## CuRu2O4 in Fd-3m, double counting: following, bands: r2scan, kelvin: 600
r²SCAN+DMFT at 600 K, paramagnetic, with an assumed rate for phonons results
resistivity at 600 K by DMFT: 186 μΩ cm

## La3AgIn2Se8 in I-42d
hybrid DFT (HSE06) results
computed least direct gap: 2.76 eV

## Sr3LaBi3 in C2
Boltzmann equation in r²SCAN+rVV10 results
share of the lattice thermal conductivity that is tunnelling between modes at 300 K by the Boltzmann equation in r2SCAN: 12.23 %
ratio of the best direction's lattice thermal conductivity to the worst's at 300 K by the Boltzmann equation in r2SCAN: 1.07
lattice thermal conductivity in its worst direction at 300 K by the Boltzmann equation in r2SCAN: 1.19 W/(m K)
mean width of the phonons, as a share of their frequency, at 300 K by the Boltzmann equation in r2SCAN: 1.58 %
mean lattice thermal conductivity at 300 K by the Boltzmann equation in r2SCAN: 1.23 W/(m K)

## Na4Al2TaNbO10 in Pm
at 0 K, r²SCAN results
largest clamped Pockels coefficient r: 74.65 pm/V
clamped n³r in the best direction: 546.2 pm/V
largest clamped n³r over the permittivity along the field: 10.31 pm/V

## ilmenite-type NiMnO3
r²SCAN+U, Reuss's bound at 300 K results
Reuss bulk modulus at 300 K by r2SCAN+U: 196.1 GPa

## β-gallia, temperature: 300
Boltzmann equation in r²SCAN results
mean lattice thermal conductivity at 300 K by the Boltzmann equation in r2SCAN: 17.63 W/(m K)
lattice thermal conductivity in its worst direction at 300 K by the Boltzmann equation in r2SCAN: 13.71 W/(m K)
ratio of the best direction's lattice thermal conductivity to the worst's at 300 K by the Boltzmann equation in r2SCAN: 1.60
mean width of the phonons, as a share of their frequency, at 300 K by the Boltzmann equation in r2SCAN: 1.32 %
share of the lattice thermal conductivity that is tunnelling between modes at 300 K by the Boltzmann equation in r2SCAN: 1.75 %
experiment: thermal conductivity 21 W/(m K) (β)

## Pb2SnTa4O13 in Cm
DFT (PBEsol) results
shear modulus: 75 GPa
Young's modulus: 185 GPa

## dititanium carbide (Ti2C) in P4_2/mnm, gap: HSE06, wavelength: 248, period: 100, width: 30, height: 150
Meep, on r²SCAN results
wire-grid extinction ratio at 248 nm: 36.3 dB
wire-grid transmittance at 248 nm: 44 %

## TaVSi in Pnma
DFT (r2SCAN) results
volume: 14.5 Å³/atom

## (110) La3Cu3Bi2Sb2 surface in I2_13
DFT (r2SCAN) results
surface energy: 0.97 J/m2

## YbPt2AuB in P4mm
DFT (r2SCAN) results
remark: the magnetic order is undecided
largest atomic moment: 0.23 μB
magnetisation: 0.00 T
size of the spin polarisation at Fermi level: 0.00 %
lead of parallel spins over the best other order: -1 meV per magnetic atom

## TiSnF6 in R-3
DFT (r2SCAN) results
magnetic moment: 0.00 μB/atom

## Nb6IrSi in P-4m2
DFT (r2SCAN) results
volume: 16.8 Å³/atom

## KCuS2 in Cmcm
r²SCANh results
formation energy: -0.68 eV/atom

## NaInGeSe4 in I-4
r²SCAN, static, by perturbation theory results
largest static d for like polarisations: 36.65 pm/V
powder-averaged static d: 26.83 pm/V

## Cs5SnBi2P in Pnma
r²SCAN+rVV10 results
volume: 45.2 Å³/atom

## ZnGa5P6 in Cm
DFT (PBEsol) results
density: 4.16 g/cm³
energy above competing phases: 46 meV/atom
states at Fermi level: 0.24 per eV per atom

## BaRuGe3 in I4mm, (112) surface
DFT (r2SCAN) results
surface energy: 0.84 J/m2

## Pd3S in Cmcm
DFT (PBEsol) results
bulk modulus: 141 GPa

## Sc2RhTa3O6F12 in P-3
r²SCAN+rVV10 results
magnetic moment: 0.00 μB/atom

## Ba4YBi2TaO12 in P2/m
DFT (r2SCAN) results
formation energy: -2.72 eV/atom

## Cd2ZnS3 in Imm2
DFT (r2SCAN) results
density-of-states mass of the electrons: 0.17 mₑ
density-of-states mass of the holes: 1.23 mₑ
electrons' least distance to the next band, among the states near their edge: 2.58 eV
electron mass in the lightest direction: 0.17 mₑ
electron mass in the heaviest direction: 0.18 mₑ
distance from the electrons' edge to the other spin's: 0.00 eV

## SrRh2B2 in I4/mmm
DFT (PBEsol) results
computed band gap: 0.00 eV

## (101) Ni2OsIr2 surface in C2/m, non-spin-polarized
DFT (r2SCAN) results
work function: 4.82 eV

## Ge2O3 in R-3c
hybrid DFT (HSE06) results
magnetic moment: 0.00 μB/atom

## silicon diphosphide (SiP2) in Pnnm
DFT (r2SCAN) results
spin polarisation of the current, negative for the minority spin: 0.00 %
lowest plasma frequency of any direction: 2.63 eV
highest plasma frequency of any direction: 4.28 eV
resistivity times mean free path: 31.4 10⁻¹⁶ Ω m²
resistivity times mean free path, along the best axis: 23.2 10⁻¹⁶ Ω m²
resistivity times mean free path, along the worst axis: 53.0 10⁻¹⁶ Ω m²

## W3Si2 in I4/mmm
DFT (r2SCAN) results
volume: 14.4 Å³/atom

## strontium monotelluride (SrTe) in P6_3/mmc
DFT (r2SCAN) results
bulk modulus: 35 GPa
experiment: SrTe (Fm-3m): bulk modulus 40 GPa (powder, high-pressure X-ray diffraction)

## NbVO5 in P4/n, temperature: 300
Boltzmann equation in PET-MAD, on a structure that the potential relaxed and DFT didn't results
share of the lattice thermal conductivity that is tunnelling between modes at 300 K by the Boltzmann equation in a learned potential: 7.73 %
share of the heat-carrying phonons' scattering that is by four-phonon collisions at 300 K by the Boltzmann equation in a learned potential: 10.7 %
free path beyond which half of the heat is carried at 300 K by the Boltzmann equation in a learned potential: 19.8 nm
lattice thermal conductivity along a at 300 K by the Boltzmann equation in a learned potential: 5.94 W/(m K)
lattice thermal conductivity along b at 300 K by the Boltzmann equation in a learned potential: 5.94 W/(m K)
lattice thermal conductivity along c at 300 K by the Boltzmann equation in a learned potential: 3.27 W/(m K)

## Sr2B6O11 in P-1
r²SCAN+rVV10 results
volume: 12.7 Å³/atom

## Mn2NTe in P4/nmm
r²SCAN, from the Fermi surface results
mean plasma frequency: 2.62 eV

## YRhGe in Pnma
DFT (r2SCAN) results
density: 7.83 g/cm³
energy above competing phases: -31 meV/atom
cohesive energy: 5.53 eV/atom
states at Fermi level: 0.40 per eV per atom